Calculated properties

| Compound | Space group | Case | lab value | Method | Remark | Top optical phonon [cm-1] |
|---|---|---|---|---|---|---|
| ZnO | F-43m | +3.38% shear strain between [001] and [110] | ZnO (P63mc): highest zone-centre phonon 552 cm⁻¹ (the silent B1 mode, at 10 K, by inelastic neutron scattering, on a single crystal) | DFT-PBEsol | without LO-TO splitting | 387 |
| Ag5Sn | R32 | - | - | DFT-PBEsol | without LO-TO splitting | 165 |
| CdSn3O4 | Amm2 | +2% biaxial strain in the (001) plane | - | r²SCAN+D3(BJ) | without LO-TO splitting | 493 |
| 1T-TiTe2 | P-3m1 | +1.5% strain applied along the [1-100] axis | - | HSE06+D3(BJ) | without LO-TO splitting | 311 |
| CaS3 | Aea2 | - | - | DFT-HSE06 | without LO-TO splitting | 524 |
| TlFeB2O6 | R-3 | on the lattice of InFeB2O6 | - | PET-OMat-S (machine-learned potential) | without LO-TO splitting | 1221 |
| wurtzite InP | - | - | InP (zinc blende, F-43m): highest zone-centre phonon 305 cm⁻¹ (single crystal, 300 K, Raman scattering) | PET-OMAD-S (machine-learned potential) | without LO-TO splitting | 321 |
| MgTaN2 | I41/amd | - | - | PET-OMat-S (machine-learned potential) | without LO-TO splitting | 568 |
| GaB3N3As | P3m1 | - | - | PET-OMAD-S (machine-learned potential) | without LO-TO splitting | 1083 |
| CaLaPd | I4mm | - | - | MACE-MPA-0 (machine-learned potential) | without LO-TO splitting | 152 |
| Pb2HgSn2S5 | R-3m | - | - | DFT (LDA) | without LO-TO splitting | 237 |
| KAg2YCl6 | R-3 | lattice fixed to that of KAg2BiCl6 | - | DFT-PBEsol | without LO-TO splitting | 247 |
| ZrTiTa4Mo6 | C2/m | - | - | EAM (force field) | without LO-TO splitting | 271 |
| KRhO2 | P-3m1 | - | - | MACE-MPA-0 (machine-learned potential) | without LO-TO splitting | 432 |
| NbWS3Te | P3m1 | - | - | r²SCAN+D3(BJ) | without LO-TO splitting | 397 |
| Ti2MoAlC2 | P63mc | - | - | DFT-PBEsol | without LO-TO splitting | 693 |
| Zr2AgAl | P4/mmm | +1.5% uniaxial strain along [110], other dimensions held | - | PET-OMAD-S (machine-learned potential) | without LO-TO splitting | 307 |
| MgCd3SeTe3 | R3m | [11-20], [0001] shear strain component = +2.4% | - | DFT-r2SCAN | without LO-TO splitting | 256 |
| Cd3Al3Bi3SeS2 | Cm | - | - | DFT-r2SCAN | without LO-TO splitting | 396 |
| MnCo2AgN | P4/mmm | - | - | DFT-r2SCAN | without LO-TO splitting | 628 |
| Ti3O | R-3c | lattice fixed to that of Zr3O | - | DFT-PBEsol | without LO-TO splitting | 338 |
| Cs2PtCl2Br2 | Pmm2 | biaxially strained by -3% in the (001) plane, cell otherwise fixed | - | PET-OMAD-S (machine-learned potential) | without LO-TO splitting | 315 |
| cinnabar (HgS) | P3221 | [0001], [1-100] shear strain component = +0.75% | unstrained HgS (cinnabar, P3121): highest zone-centre phonon 347.6 cm⁻¹ (powder, Raman spectroscopy) | r²SCAN+D3(BJ) | without LO-TO splitting | 343 |
| ZnTeO4 | P2/c | lattice fixed to that of ZnWO4 | - | DFT-r2SCAN | without LO-TO splitting | 785 |
| CaTiTeO6 | P312 | - | - | SevenNet-0 (machine-learned potential) | without LO-TO splitting | 634 |
| Al2AsSb | P-4m2 | -1.2% biaxial strain in the (001) plane | - | DFT-r2SCAN | without LO-TO splitting | 372 |
| ScMoN3 | Ama2 | biaxial ε_∥ = +3%, (100) plane | - | DFT-r2SCAN | without LO-TO splitting | 906 |
| AgAlSe2 | P42/m | - | - | DFT-HSE06 | without LO-TO splitting | 440 |
| InGaPAs | P3m1 | biaxial ε_∥ = +0.8%, (10-10) plane | - | PET-OMAD-S (machine-learned potential) | without LO-TO splitting | 343 |
| Hf2Sn | Cmmm | biaxial ε_∥ = -1%, (100) plane | - | PET-OMat-S (machine-learned potential) | without LO-TO splitting | 171 |
| V2CSn | R-3m | - | - | SevenNet-0 (machine-learned potential) | without LO-TO splitting | 518 |
| InGaS3 | Cmc21 | -3% axial strain along [100] at fixed cross-section | - | HSE06+D3(BJ) | without LO-TO splitting | 414 |